First-principles data

compound & symmetry & case & method & incompressibility [GPa] & expt. \\
\hline
monoclinic Tl4GeS4 & Cc, No. 9 & - & DFT (r2SCAN) & 17 & - \\
protoenstatite (MgSiO3) & - & - & DFT (r2SCAN) & 116 & bulk modulus = 112 GPa (protoenstatite, 298 K, adiabatic) \\
C49 TiSi2 & Cmcm & - & DFT (r2SCAN) & 135 & TiSi2 (Fddd): bulk modulus = 148.9 GPa (single crystal, Hill average of Nakamura's measured elastic constants) \\
cubic Y12Al3O5 & Ia-3d, No. 230 & - & DFT (r2SCAN) & 72 & - \\
monoclinic GdBi3Fe4O12 & Pm, No. 6 & - & r²SCAN+U & 182 & - \\
tetragonal Sc5Te4 & I4/m, No. 87 & spin polarisation off & DFT (r2SCAN) & 46 & - \\
rhombohedral NdGa3(BO3)4 & R3, No. 146 & - & r²SCAN+rVV10 & 174 & - \\
FeTaO4 & I41md & - & r²SCAN+U & 222 & - \\
Pb2SeS & R-3m & - & r²SCAN+rVV10 & 57 & - \\
trigonal AlRu2O6 & P321, No. 150 & - & DFT (r2SCAN) & 247 & - \\
tetragonal Zn2SnSiP4 & I-4, No. 82 & - & DFT (r2SCAN) & 82 & - \\
orthorhombic Na2Mo2O7 & Cmce, No. 64 & - & DFT (r2SCAN) & 51 & - \\
trigonal K3FeAs2O6 & P-3m1, No. 164 & - & r²SCAN+U & 57 & - \\
tetragonal Cu3SiO4 & P4/n, No. 85 & - & r²SCAN+U+rVV10 & 144 & - \\
orthorhombic Fe5B6 & Cmmm, No. 65 & - & DFT (r2SCAN) & 237 & - \\
orthorhombic Na2BO2(OH) & Pnma, No. 62 & - & DFT (r2SCAN) & 53 & - \\
L21 Co2CrAl & - & - & DFT (r2SCAN) & 216 & - \\
Al2SbAs & I-42d & - & r²SCAN+rVV10 & 66 & - \\
orthorhombic Ru3Al2Si4 & Cmcm, No. 63 & - & DFT (r2SCAN) & 201 & - \\
tetragonal Ca2MnO4 & I4/mmm, No. 139 & - & DFT (r2SCAN) & 160 & - \\
cubic TaZn3 & Pm-3m, No. 221 & - & DFT (r2SCAN) & 146 & - \\
K2PbF4 & P21/c & - & DFT (r2SCAN) & 26 & - \\
rhombohedral ordered Zr0.75Ti0.25Fe2 & R3m, No. 160 & - & DFT (r2SCAN) & 138 & - \\
cubic FeCo & Fd-3m, No. 227 & - & DFT (r2SCAN) & 199 & FeCo (Pm-3m): bulk modulus = 188 GPa (300 K) \\
monoclinic Co3In2O8 & C2/m, No. 12 & - & DFT (r2SCAN) & 203 & - \\
tetragonal Th2Cu2Pb & P4/mbm, No. 127 & - & DFT (r2SCAN) & 87 & - \\
C15 TaV2 & Fd-3m, No. 227 & - & DFT (r2SCAN) & 208 & bulk modulus = 200 GPa (C15, at low temperatures) \\
orthorhombic Ti4GeC2 & Cmcm, No. 63 & - & DFT (r2SCAN) & 186 & - \\
Hf2Ga & I4/mcm & - & DFT (r2SCAN) & 125 & - \\
orthorhombic Sc2Mn3Fe & Cmcm, No. 63 & - & DFT (r2SCAN) & 76 & - \\
triclinic MgMoO4 & P-1, No. 2 & - & DFT (r2SCAN) & 130 & - \\
orthorhombic TbCrSe3 & Pnma, No. 62 & - & r²SCAN+rVV10 & 85 & - \\